Ni<sub>4</sub>BaO<sub>8</sub> [R-3m]
functional: r2SCAN+U, with HSE06's ε∞
static permittivity: 11

Ca3Ga2O6 [R-3m]
functional: r2SCAN+rVV10
volume: 14 Å³ per atom

InZnAsSe [R3m]
functional: r2SCAN+rVV10
calculated band gap: 0.6 eV

GaZnAsS [R3m]
functional: hybrid DFT (HSE06)
volume: 22 Å³ per atom

AgZn3 [P-6m2]
functional: r2SCAN, from the Fermi surface
mean plasma frequency: 8.21 eV

Nb<sub>2</sub>CuTe<sub>4</sub> [P2<sub>1</sub>/m]
functional: r2SCAN+rVV10
density: 7.40 g/cm³
cohesive energy: 4.41 eV/atom
states at Fermi level: 0.416 per eV per atom

TlAgSc<sub>2</sub>(331) [Fm-3m]
functional: r2SCAN+rVV10
work function: 3.8 eV

zircon-type lutetium arsenate
functional: r2SCAN's bands fitted to HSE06's (with spin-orbit coupling)
band gap of the bands used, in HSE06 with spin-orbit coupling: 6.00 eV

IrYSi [Pnma]
functional: DFT (r2SCAN)
density: 9.56 g/cm³
energy above competing phases: -23 meV/atom
cohesive energy: 6.44 eV/atom
states at Fermi level: 0.33 per eV per atom

sodium pentafluorotellurate(IV) [Pnma]
functional: r2SCAN+rVV10
volume: 15 Å³ per atom
expt.: volume 15.44 Å³/atom (diffraction)

GaLaTe<sub>2</sub> [P2<sub>1</sub>/m]
functional: r2SCAN+rVV10
lattice thermal conductivity along a at 300 K by the Boltzmann equation in r2SCAN: 1.06 W/(m K)
lattice thermal conductivity along b at 300 K by the Boltzmann equation in r2SCAN: 0.99 W/(m K)
lattice thermal conductivity along c at 300 K by the Boltzmann equation in r2SCAN: 1.06 W/(m K)
free path beyond which half of the heat is carried at 300 K by the Boltzmann equation in r2SCAN: 29.7 nm
mean lattice thermal conductivity with one isotope of each element at 300 K by the Boltzmann equation in r2SCAN: 1.04 W/(m K)
share of the heat-carrying phonons' scattering that is by four-phonon collisions at 300 K by the Boltzmann equation in r2SCAN: 25.4 %

manganese pyroantimonate [Fd-3m]
functional: DFT (r2SCAN)
largest atomic moment: 4.28 μB
magnetisation: 0.00 T
lead of parallel spins over the best other order: -11 meV per magnetic atom

Cu<sub>2</sub>Ti<sub>3</sub>O [P4<sub>1</sub>32]
functional: r2SCAN+rVV10
largest atomic moment: 0.41 μB
magnetisation: 0.00 T
size of the spin polarisation at Fermi level: 0.00 %
lead of parallel spins over the best other order: -4 meV per magnetic atom

ZnMgS<sub>2</sub> [Pna2<sub>1</sub>]
functional: Slack's formula on r2SCAN's elastic constants
lattice thermal conductivity at 300 K by Slack's formula: 1.9 W/(m K)

FeCo3Ge [Cmcm]
functional: phonons alone in PBEsol, with the spins held in order, at 300 K
phonon-limited mean free path of electrons at 300 K: 14.8 nm
phonon-limited resistivity at 300 K: 9.74 μΩ cm

Ca2Al3Ge [R-3m]
functional: DFT (r2SCAN)
volume: 21 Å³ per atom

ZrSiTe [P4/nmm]
functional: rev-vdW-DF2
volume: 22 Å³ per atom
expt.: volume 21.58 Å³/atom (diffraction)

2H-SnS2 [P-3m1]
functional: vdW-DF3-opt2
net moment: 0.0 μB per atom

Rb2Mo(O2)4 [P21/c]
functional: r2SCANh, of the electrons alone, at long wavelengths
birefringence: 0.016
refractive index: 1.619

In<sub>2</sub>Fe<sub>3</sub>Tm<sub>12</sub> [I4/mmm]
functional: DFT (r2SCAN)
energy of formation: -0.2 eV per atom

zinc-blende GeSi [F-43m]
functional: DFT (r2SCAN)
electronic permittivity: 12.95
lowest optical vibration at Γ: 416 cm⁻¹
highest vibration at Γ, with the longitudinal shift: 416 cm⁻¹

Sn<sub>2</sub>BaP<sub>2</sub> [P4<sub>2</sub>mc]
functional: DFT (r2SCAN)
net moment: 0.0 μB per atom

NaBa2ReO6 [Fm-3m]
functional: hybrid DFT (HSE06)
calculated least direct gap: 3.35 eV

gallium metaphosphate [Cc]
functional: hybrid DFT (HSE06)
calculated band gap: 7.3 eV